DFT results

1. Cs2Cu2Cl3Br3 (Cm): DFT (LDA) (remark: doubtful) total magnetic moment per atom 0.00 Bohr magnetons per atom
2. inverse perovskite Ca₃SnO, +2.4% shear strain between [001] and [110]: DFT (LDA) E_strain 2.161 meV per atom, stress in shear 1.388 GPa
3. intermetallic CuCo₃ (P6̄m2, #187): MEAM (force field) V/N 11.3 A^3/atom
4. ordered W₀.₅Mo₀.₅N (P6₃/mmc, #194), +3% biaxial strain in the (0001) plane: PET-MAD-S 1.6 (machine-learned potential) E_strain 30.11 meV per atom, average in-plane stress (tensile positive) 14.73 GPa
5. galena (lead sulfide): rev-vdW-DF2 V/N 27.4 A^3/atom; vs experiment: volume 25.86 Å³/atom (120 K, diffraction)
6. BaZrO₂Cl₂ (P4mm, #99), at 16 GPa: DFT (PBEsol) volume change -16.94 %
7. tetragonal lead titanate, -0.75% uniaxial strain along [001]: GLLB-SC computed minimum direct band gap 4.219 eV
8. NbP (niobium phosphide) (P6̄m2, #187): PET-OMAD-S (machine-learned potential) V/N 15.5 A^3/atom
9. In3GaNAs3 (Pmm2): MACE-MPA-0 (machine-learned potential) modulus of rigidity (Hill average) 22.44 GPa, polycrystalline Young's modulus (Hill) 60.28 GPa, ν_VRH 0.343, hardness (Vickers, empirical estimate) 3.388 GPa, polycrystalline P-wave velocity 4.090 km s⁻¹, isotropic aggregate V_S 1.998 km s⁻¹
10. calcium zinc oxide Ca₃Zn₂O₅ (R3̄m, #166): DFT (PBE) formation energy per atom -2.24 eV/atom
11. cobalt nickel silicide CoNiSi₂ (P2₁, #4), -2% uniaxial strain along [100]: DFT (PBEsol) V/N 10.7 A^3/atom
12. Zn₅S₃SeTe (Imm2, #44): DFT (PBEsol) formation energy per atom -0.67 eV/atom
13. intermetallic Au₆InSn (P4/mmm, #123): MACE-MPA-0 (machine-learned potential) lowest Γ-point phonon frequency excluding acoustic modes (imaginary reported as negative) 27.58 cm^-1
14. ruthenium cobalt nickel silicide RuCo₂NiSi₈ (P4/mmm, #123): SevenNet-l3i5 (machine-learned potential) B_0 172 GPa
15. GeBiGaSe₄ (I4̄m2, #119): PET-OMat-S (machine-learned potential) (remark: without LO-TO splitting) ω_max(Γ) 170 cm^-1
16. BaPTe₃ (P2₁/c, #14): DFT (PBEsol) formation energy per atom -0.70 eV/atom
17. Ta2W3N5 (P-6m2), +2.4% biaxial strain in the (0001) plane: DFT (PBE) relative change in the (0001) interplanar spacing -1.455 %
18. tin lead silicide Sn₄PbSi₃ (Pmm2, #25), on the lattice of Sn4GeSi3: LAK average DOS within approximately ±0.2 eV of the Fermi level 0.047 states/eV per atom
19. VS (vanadium monosulfide) (P6̄m2, #187): MS2 formation energy per atom -0.88 eV/atom; vs experiment: VS (B8, P63/mmc): formation enthalpy -188 kJ/mol (298 K)
20. Ba₂Sb₂O₅ (P2₁/c, #14), +2% biaxial strain in the (001) plane: HSE06@PBE computed minimum direct band gap 2.654 eV
21. lutetium gallium aluminum oxide LuGa₂AlO₆ (R3, #146): DFT (r2SCAN) electron effective mass m* 0.33 m0
22. Al5InSb6 (P31m), -2% biaxial strain in the (0001) plane: DFT (LDA) (remark: doubtful) one-third of the trace of the high-frequency dielectric tensor 12.02, orientationally averaged refractive index in the long-wavelength limit 3.466
23. TiO2 (P3221): rigid-ion Morse (force field) modulus of rigidity (Hill average) 17.84 GPa, polycrystalline Young's modulus (Hill) 50.19 GPa, stiffness matrix element C11 119.0 GPa, stiffness matrix element C12 63.90 GPa, stiffness matrix element C13 80.18 GPa, stiffness matrix element C33 120.3 GPa; vs experiment: TiO2 (phase not stated): Young's modulus 284.2 GPa (ceramic, pore-free); TiO2 (tetragonal): shear modulus 113 GPa (polycrystal, 293 K)
24. scandium niobium silicide ScNbSi₂ (Pmc2₁, #26): PW91 average DOS within approximately ±0.2 eV of the Fermi level 0.265 states/eV per atom